Simulation summary

Ta<sub>5</sub>AgIn<sub>4</sub> intermetallic (space group P4/mmm)
functional: SOGGA
volume per atom: 18.4 Å^3/atom

tetragonal LaVO<sub>4</sub>, +0.75% (001) biaxial strain
functional: HSE06+BSE
remark: doubtful
binding energy of the lowest Q = 0 exciton: 1.093 eV
energy of the first bright exciton: 4.077 eV
n at 589 nm including e–h interaction: 2.095

NpRh2Ge2 (space group I4/mmm)
functional: LDA
DOS near E<sub>F</sub> (about ±0.2 eV): 2.136 states/eV per atom
spin polarisation near the Fermi level: 77.23 %
maximum spin magnetic moment on a single atom: 3.532 μB

CaAg<sub>2</sub>S<sub>2</sub> (calcium silver sulfide) (space group P-3m1)
functional: PBEsol
CBM effective mass: 0.15 mₑ

La<sub>2</sub>AuHgSi<sub>2</sub> (lanthanum gold mercury silicide) (space group P-6m2)
functional: rSCAN
DOS near E<sub>F</sub> (about ±0.2 eV): 0.641 states/eV per atom

InGa2Sb3As6 (space group P3m1)
functional: r2SCAN+D4
DOS near E<sub>F</sub> (about ±0.4 eV): 0.301 states/eV per atom

PtCu<sub>5</sub>Al<sub>4</sub> intermetallic (space group P3m1), -2.4% (0001) biaxial strain
functional: BLYP
calculated band gap E<sub>g</sub>: 0.00 eV

Tl<sub>3</sub>SeO<sub>4</sub>F (space group I4/mcm)
functional: HSE06
ΔH<sub>f</sub>: -1.03 eV/atom

BeHg<sub>2</sub>Zn<sub>2</sub>S<sub>5</sub> (beryllium mercury zinc sulfide) (space group C222<sub>1</sub>)
functional: PET-OMAD-S (machine-learned potential)
remark: without LO-TO splitting
highest Γ-point phonon frequency: 519 cm^-1

BaSrMg2Si2 (space group P4mm)
functional: MACE-MPA-0 (machine-learned potential)
volume per atom: 27.4 Å^3/atom

Ir2Ga5 (space group C2/c), -3% uniaxial strain along [010], other dimensions held
functional: HSE03
DOS near E<sub>F</sub> (about ±0.4 eV): 0.147 states/eV per atom
strain energy: 11.03 meV atom⁻¹
stress along the uniaxial loading direction (positive for tension): -7.465 GPa

Ge<sub>13</sub>C (space group I-4m2)
functional: PET-OMat-S (machine-learned potential)
Hill shear modulus: 44.17 GPa
Young's modulus (Voigt–Reuss–Hill average): 107.1 GPa
C11: 126.9 GPa
C12: 21.94 GPa
C13: 38.91 GPa
C33: 105.9 GPa

Mg<sub>2</sub>ScBiO<sub>6</sub> (magnesium scandium bismuth oxide) (space group R3)
functional: PBEsol
remark: doubtful
hole effective mass m<sub>h</sub>* harmonically averaged over directions: 2.171 mₑ

FeBiO (iron bismuth oxide) (space group R-3m)
functional: r2SCAN
total magnetic moment per atom: 1.34 Bohr magnetons per atom

In<sub>5</sub>GaP<sub>6</sub> (indium gallium phosphide) (space group P3m1)
functional: PET-OMat-S (machine-learned potential)
ΔH<sub>f</sub>: -0.24 eV/atom

Co5Ni (space group Cmmm)
functional: v2-sregTM
total magnetic moment per atom: 1.55 Bohr magnetons per atom

KNiO<sub>6</sub>I (space group P312), under uniaxial strain of +2.4% in the [0001] direction
functional: WC
calculated band gap E<sub>g</sub>: 1.35 eV

GeSi<sub>5</sub> (space group P2/c)
functional: HSE06
calculated band gap E<sub>g</sub>: 1.09 eV

InGaAlN<sub>3</sub> (indium gallium aluminum nitride) (space group I4mm)
functional: r2SCAN
CBM effective mass: 0.50 mₑ

Sc3RuCoGa4 (space group P-6), -0.8% biaxial strain in the (0001) plane
functional: r2SCAN
cell length a: 7.170 Å
cell length c: 3.280 Å
volumetric mass density: 6.524 g/cm3
mean nearest-neighbor separation: 2.605 Å
d<sub>min</sub>(Sc–first shell): 2.631 Å
longest Sc–X distance (X = first-shell neighbor): 3.280 Å

WPtNi<sub>2</sub>Al<sub>4</sub> intermetallic (space group R3m)
functional: LDA
DOS near E<sub>F</sub> (about ±0.2 eV): 0.551 states/eV per atom

PbGe2SeTe2 (space group I4/mmm)
functional: PET-OMat-S (machine-learned potential)
volume per atom: 28.3 Å^3/atom

Ba<sub>2</sub>SrAl<sub>2</sub>As<sub>4</sub> (barium strontium aluminum arsenide) (space group C2/m)
functional: N12
ΔH<sub>f</sub>: -0.81 eV/atom

Cs<sub>2</sub>Hg<sub>2</sub>Se<sub>3</sub> (cesium mercury selenide) (space group C2/m)
functional: HSE06
calculated band gap E<sub>g</sub>: 1.12 eV

NiCu3O6 (space group Cmmm)
functional: HSE06
remark: doubtful: it includes the strain energy of another functional's geometry
ΔH<sub>f</sub>: -0.40 eV/atom

Na<sub>4</sub>UO<sub>5</sub> (sodium uranium oxide) (space group I4/m), under uniaxial strain of +2.25% in the [001] direction
functional: HSE06+BSE
remark: doubtful
binding energy of the lowest Q = 0 exciton: 2.228 eV
energy of the first bright exciton: 3.093 eV

SnHg5S3TeSe2 (space group Cm)
functional: PBEsol
volume per atom: 23.9 Å^3/atom

EuSe<sub>2</sub> (europium selenide) (space group P4/nmm), in the LaSe<sub>2</sub> lattice
functional: PBEsol+SOC
total magnetic moment per atom: 2.10 Bohr magnetons per atom
observed: unstrained EuSe2 (tetragonal, I4/mcm): saturation moment per atom = 2.333 μB (single crystal, in a saturating field, 2 K, isothermal magnetisation)

OsFeP<sub>2</sub> (osmium iron phosphide) (space group P2<sub>1</sub>/m)
functional: PBEsol
volume per atom: 12.3 Å^3/atom

fluorite AmO<sub>2</sub>, +2.25% (001) biaxial strain
functional: PBEsol
total magnetic moment per atom: 1.67 Bohr magnetons per atom

GaB<sub>2</sub>N<sub>3</sub> (space group P-6m2), in the AlB<sub>2</sub>N<sub>3</sub> lattice
functional: rVV10
calculated band gap E<sub>g</sub>: 0.00 eV

Hf<sub>2</sub>Sn<sub>3</sub>Te<sub>10</sub> (hafnium tin telluride) (space group P-3m1), -2% (0001) biaxial strain
functional: HSE06+D3(BJ)
calculated band gap E<sub>g</sub>: 0.00 eV